First-principles data

HfZrTi2Si4 (hafnium zirconium titanium silicide) in Pm, In_Si defect (site 3 of 4), doped with 25% indium / GGA-PBE / unit-cell edge length a: 5.303 Å / lattice constant b: 3.773 Å / unit-cell edge length c: 7.053 Å / ⟨d_NN⟩ (dopant site, 9-fold coordination): 2.824 Å / relative variation of the volume per atom: 8.887 %
VF4 (vanadium fluoride), Mo_V defect in a sheet, sublattice concentration 1/4 / DFT-LDA / M_tot per cell: 3 μB / highest spin magnetic moment among all atomic sites: 0.981 μB
ordered Sn0.5Ge0.5Se2 in P-3m1, Al_Sn defect, sublattice concentration 1/4 / rev-vdW-DF2 / density of electronic states g(E) within roughly 0.4 eV on either side of the Fermi level: 0.456 states/eV per atom
NbSiC2 in P6_3mc, Sc_Nb defect, sublattice concentration 1/8 / GGA-PBE / density of electronic states g(E) within roughly 0.4 eV on either side of the Fermi level: 0.340 states/eV per atom
Ba3TiNb2O9 (barium titanium niobium oxide) in P-3m1 / RPBE (remark: doubtful: it includes the strain energy of another functional's geometry) / mixing enthalpy with respect to Pm-3m BaTiO3 and Pm-3m BaNbO3: -17.18 meV atom⁻¹
VTaGa2Li2S8 in C2/m / MACE-MPA-0 (machine-learned potential) / bulk modulus K: 57 GPa
CuAl2-type RhZr2, Zr_Rh⁰ defect, periodic cell with 24 atoms / GGA-PBEsol / density of electronic states g(E) within roughly 0.4 eV on either side of the Fermi level: 1.220 states/eV per atom
ordered Sn0.5Ge0.5O2 (110) in I4_1md, 6.9 Å thick film / GGA-PBEsol / ionization potential (IP): 8.07 eV
Cu2Sb-type AlMnGe (100) in P4/nmm, 7.7 Å thick film / DFT-LDA / density of electronic states g(E) within roughly 0.2 eV on either side of the Fermi level: 0.618 states/eV per atom / spin polarization near the Fermi level: -11.58 % / highest spin magnetic moment among all atomic sites: 3.083 μB
Ag-Ni-Sn compound Ag2NiSn in Pmn2_1, (100)-oriented surface, 9.1 Å thick film / GGA-PBEsol / work function Φ: 4.60 eV
Sc2InN3 (scandium indium nitride) in P-3m1, Mg_In defect, sublattice concentration 1/8 / r²SCAN / substitution energy: -1.14 eV
MgGePb2N4 in I-4, V_Ge⁰ defect, vs. pure elements, 32 atoms/cell / DFT-LDA / ΔE_f: 5.27 eV
AuCu3-type In3Sc (111) in Pm-3m, 10.3 Å thick film / revPBE (remark: doubtful: it includes the strain energy of another functional's geometry) / E_surf: 0.40 J m-2
C14 Os2Sc (10-10), 8.9 Å thick film / GGA-PBEsol / density of electronic states g(E) within roughly 0.2 eV on either side of the Fermi level: 1.143 states/eV per atom
BaCd2Sb2 in P-3m1, (11-20) surface, 4.9 Å film / GGA-PBE / average nearest-neighbour interatomic distance: 2.985 Å / film thickness measured between the outermost atomic centers: 2.822 Å / shortest interatomic contact: 2.857 Å
GeSi2 in C2/m, V_Ge⁰ defect (next to 3 Ge and 1 Si), 72-atom cell, Ge-rich growth conditions / MACE-MPA-0 (machine-learned potential) / ΔE_f: 2.15 eV
low cristobalite (SiO2), Sb_Si defect, sublattice concentration 1/8 / GGA-PBEsol / substitution energy: 6.15 eV
1T-TiS2, P_S defect, doped at 1 in 18, biaxially strained by +1.5% in the (0001) plane / vdW-DF2 / density of electronic states g(E) within roughly 0.4 eV on either side of the Fermi level: 0.219 states/eV per atom
SnSi11 (tin silicide) in Cm / HSE06@PBE / calculated maximum bandgap in the neighbourhood of the Fermi energy: 0.568 eV / calculated gap between the highest occupied and lowest unoccupied levels: 0.568 eV
Ge in C2/m / r²SCAN / atomic volume: 23.8 Å³/atom; vs observed: Ge (Fd-3m): volume 22.64 Å³/atom (298 K, diffraction)
ordered Hf0.5Ti0.5Si2 in F222, Bi_Si defect (14-fold site), sublattice concentration 1/24 / GGA-PBEsol / unit-cell edge length a: 4.929 Å / lattice constant b: 8.445 Å / unit-cell edge length c: 8.755 Å / ⟨d_NN⟩ (dopant site, 14-fold coordination): 2.976 Å / relative variation of the volume per atom: 2.504 %
Co-Al compound CoAl7 in P2/m / GGA-PBEsol / unit-cell edge length a: 4.719 Å / lattice constant b: 2.807 Å / unit-cell edge length c: 8.954 Å / density: 3.469 g/cc / average nearest-neighbour interatomic distance: 2.649 Å / β angle of the conventional unit cell: 90.28 °
Ge2CO2 in I-4m2, V_C⁰ defect, vs. pure elements, 25 atoms/cell / PBE+D3(BJ) (remark: doubtful) / ΔE_f: 0.99 eV
wurtzite ZnSe (10-10) in P6_3mc, 7.0 Å thick film / GGA-PBE / calculated minimum direct band gap: 1.825 eV; vs observed: bulk ZnSe (wurtzite, P63mc): band gap 2.8 eV (0 K, direct)
Ta2Se4S in Cm / MACE-MPA-0 (machine-learned potential) (remark: doubtful: it includes the strain energy of another functional's geometry) / formation energy per atom: -0.64 eV per atom
rock-salt RbBr, V_Rb⁰ defect, 32-atom cell, Br-rich growth conditions / GGA-PBE (remark: doubtful: it includes the strain energy of another functional's geometry) / ΔE_f: 1.05 eV
α-MnTe in P63/mmc, neutral N interstitial, 36-atom cell / GGA-PBEsol / density of electronic states g(E) within roughly 0.4 eV on either side of the Fermi level: 0.259 states/eV per atom / spin polarization near the Fermi level: 12.35 % / M_tot per cell: 0.102 μB / highest spin magnetic moment among all atomic sites: 4.115 μB
Hf2NbCN2 in Pmm2 / PET-OMat-S (machine-learned potential) / modulus of rigidity (Hill average): 148.5 GPa / Hill Young's modulus E_H: 372.5 GPa / isotropic Poisson ratio (VRH): 0.254
MoSSe in P6_3mc / optB88-vdW / hole eff. mass (directional harmonic avg.): 0.795 m_0
rock-salt SnS / DFT-LDA / bulk modulus K: 68 GPa; vs observed: SnS (alpha): bulk modulus 36.6 GPa
NiCu2 in Immm / DFT-LDA / average v_F: 4.898 10⁵ m/s
Ni-Cu compound NiCu in P4/nmm, (001)-oriented surface, 21.1 Å thick film / WC / calculated bandgap: 0.00 eV